| formula | space group | case | expt. | method | remark | result |
|---|---|---|---|---|---|---|
| Ga2BN2P | Imm2, no. 44 | +2% uniaxial strain along [001], other dimensions held | - | DFT (r2SCAN) | - | total energy per atom referenced to zero strain 4.408 meV/atom; stress along the uniaxial loading direction (positive for tension) 6.201 GPa |
| ZrSe | P63/mmc, no. 194 | - | - | DFT (r2SCAN) | - | ρλ figure of merit for c-axis transport 23.30 10⁻¹⁶ Ω m²; energy relative to the P-6m2 phase 103.4 meV/atom |
| Ti2InB2 | Cmmm, no. 65 | - | - | DFT (PBEsol) | - | theoretical band-gap energy 0.00 eV |
| Ga2S3 | I41md, no. 109 | - | - | DFT (r2SCAN) | doubtful: two programs disagree under PBEsol | average lattice thermal conductivity at 300 K 5.846 W/m·K; lattice thermal conductivity perpendicular to the c axis at 300 K 6.110 W/m·K; c-axis component of the lattice thermal conductivity tensor at 300 K 5.319 W/m·K; average lattice thermal conductivity of the isotopically pure crystal at 300 K 5.896 W/m·K |
| ZnGa2STe2Se | P1 | +1.6% biaxial strain in the (100) plane | - | DFT (PBEsol) | - | frequency of the lowest Γ-point optical mode (negative values denote imaginary frequencies) 63.40 cm^-1 |
| Ge2Si | P3m1, no. 156 | -2.25% biaxial strain in the (0001) plane | - | GW (G0W0 from HSE06) | - | theoretical minimum direct energy gap 2.047 eV |
| LiSi2P3 | Imm2 | +0.75% shear strain between [001] and [100] | - | SOGGA11-X | - | theoretical minimum direct energy gap 2.623 eV; total energy per atom referenced to zero strain 0.182 meV/atom; τ 0.410 GPa |
| LaTi2InC | P4/mmm, no. 123 | on the lattice of LaTi2AlC | - | DFT (PBEsol) | - | frequency of the lowest Γ-point optical mode (negative values denote imaginary frequencies) -63.02 cm^-1 |
| BaSnO3 | Cmcm, no. 63 | - | BaSnO3 (cubic perovskite, Pm-3m): smallest direct gap = 3.57 eV (single crystal, 300 K, STEM-EELS) | hybrid DFT (HSE06) | - | theoretical minimum direct energy gap 3.785 eV |
| LiCuC2 | P4/mmm, no. 123 | - | - | DFT (r2SCAN) | - | ρ 2.867 g/cm^3; avg. NN distance r_NN 1.690 Å; length of lattice vector a 3.335 Å; unit cell dimension c 4.920 Å; Li-site bond length averaged over the 8 nearest neighbours 2.439 Å |
| montroydite (HgO) | - | +2% biaxial strain in the (001) plane | - | PBEsol+D3(BJ) | doubtful: it relaxed to a cell whose proportions differ from the given one's by over 8% | total energy per atom referenced to zero strain 3.527 meV/atom; average in-plane normal stress (+ tensile, − compressive) 2.001 GPa |
| Mg2Ag6B | Fm-3m, no. 225 | - | - | PET-MAD-S 1.6 (machine-learned potential) | - | frequency of the lowest Γ-point optical mode (negative values denote imaginary frequencies) 52.88 cm^-1 |
| Al2PAs | P-4m2 | +2.4% uniaxial strain along [001] | - | DFT (r2SCAN) | - | total energy per atom referenced to zero strain 3.485 meV/atom; stress along the uniaxial loading direction (positive for tension) 2.213 GPa |
| Ti3Al2 | R-3m, no. 166 | - | - | DFT (r2SCAN) | - | magnetic moment per atom 0.30 μ_B/atom |
| Mg4Sb5As3 | P1, no. 1 | - | - | DFT (PBEsol) | - | effective mass of electrons 0.46 m_0 |
| NbVW | P4/nmm, no. 129 | - | - | DFT (r2SCAN) | - | phonon-limited in-plane resistivity ρ_ab at 300 K 14.96 micro-ohm cm; phonon-limited electrical resistivity ρ_c at 300 K 38.05 micro-ohm cm; λ_e-ph 0.785; electron mean free path (EMFP) at 300 K 4.095 nm |
| BaIn2Te4 | Cccm | - | - | PET-OMAD-S (machine-learned potential) | - | V/N 36.7 A^3/atom |
| KCa2Cd2As3 | R-3m, no. 166 | - | - | SevenNet-l3i5 (machine-learned potential) | without LO-TO splitting | ω_max(Γ) 235 cm^-1 |
| TaAl | P63/mmc, no. 194 | - | TaAl (phase not stated): resistivity = 27 μΩ cm | DFT (PBEsol) | - | phonon-limited in-plane resistivity ρ_ab at 300 K 11.71 micro-ohm cm; phonon-limited electrical resistivity ρ_c at 300 K 29.21 micro-ohm cm; λ_e-ph 0.418; electron mean free path (EMFP) at 300 K 8.761 nm |
| GaAl3AsSb3 | Amm2 | at 2 GPa | - | PET-OMAD-S (machine-learned potential) | - | V/N 26.5 A^3/atom |
| In3Ga4P6As | R3m, no. 160 | - | - | DFT (r2SCAN) | - | ρ 4.572 g/cm^3; avg. NN distance r_NN 2.412 Å; length of lattice vector a 4.013 Å; unit cell dimension c 69.09 Å; Ga-site bond length averaged over the 4 nearest neighbours 2.417 Å |
| LaZnGa | P4/nmm, no. 129 | - | - | DFT (PBEsol) | - | DOS near E_F (about ±0.2 eV) 0.734 states/eV per atom; Voigt–Reuss–Hill shear modulus 30.01 GPa; Young's modulus (Voigt–Reuss–Hill average) 76.05 GPa; elastic stiffness coefficient c11 97.50 GPa; elastic stiffness coefficient c12 22.71 GPa; elastic stiffness coefficient c13 39.45 GPa |
| Cu3TaSe3Te | R3m, no. 160 | - | - | r2SCAN+D3(BJ) | - | hole effective mass (harmonic mean over directions) 0.546 m_0 |
| Ge3Si2 | R-3m | +4.5% biaxial strain in the (0001) plane | - | Tersoff (force field) | - | V/N 23.1 A^3/atom |